Calculated properties

Si2CO2 in P2_1 | r2SCAN+rVV10 | density 2.71 g/cm³ | E_hull (compound itself excluded from the hull) 323 meV atom⁻¹ | crystal binding energy relative to isolated atoms 6.25 eV/atom
MgMo2O4 in Fd-3m | r2SCAN+U, by a search for non-collinear orders | total magnetization from a noncollinear calculation 0.00 μB per formula unit
Ga2GeO5 in P-1 | r2SCAN+U | formation enthalpy -2.1 eV/atom
CoZn2Sn in P42/mnm, (111) surface, no spin | r2SCAN+rVV10 | WF 4.2 eV
CuNb2Br2F12 in P-1 | rev-vdW-DF2 | magnetic moment per atom 0.0 μB per atom
TaMoCo4Zn2 in P4/mmm | r2SCAN meta-GGA | shear modulus G 101 GPa | elastic modulus 259 GPa
ordered Zr0.5Ti0.5Fe2 in F-43m | r2SCAN meta-GGA | shear modulus G 86 GPa | elastic modulus 214 GPa
KCoO2 in P1 | r2SCAN meta-GGA | volume per atom 17 Å³/atom [measured: KCoO2 (P4/nmm): volume 14.36 Å³/atom (diffraction)]
Mg7FeV6O14 in P-1 | r2SCAN+U | magnetic moment per atom 0.0 μB per atom
Cu6In in P4/mmm | r2SCAN meta-GGA | density 8.64 g/cm³ | E_hull (compound itself excluded from the hull) 27 meV atom⁻¹ | crystal binding energy relative to isolated atoms 3.67 eV/atom | density of states at the Fermi level 0.31 per eV per atom
MgV2S3 in P6_3/mmc | HSE06 hybrid DFT | computed band-gap energy 3.1 eV
Cr2NbO6 in Pbcn | r2SCAN+U | formation enthalpy -2.5 eV/atom